Calculated properties

| Compound | Symmetry | Case | Theory | Result | measured |
|---|---|---|---|---|---|
| rutile-type FeF2 | - | - | PBE+U | maximum spin magnetic moment on a single atom 3.799 μ_B | ordered moment 4.05 μB (rutile, powder, for Fe, neutron diffraction) |
| CoNi3Si8 | Pmmm, #47 | under biaxial strain of -1% in the (001) plane | PBE | calculated energy gap 0.0 eV | - |
| B2 ZrRu | Pm-3m, #221 | pressure: 5 GPa | RPBE | density of states N(E) averaged over approximately E_F ± 0.2 eV 0.300 states/eV per atom; average band velocity magnitude at E_F 6.077 10⁵ m/s | - |
| NiAs-type PtSn | - | - | r2SCAN | V/N 20 Å3/atom | volume 19.91 Å³/atom (diffraction) |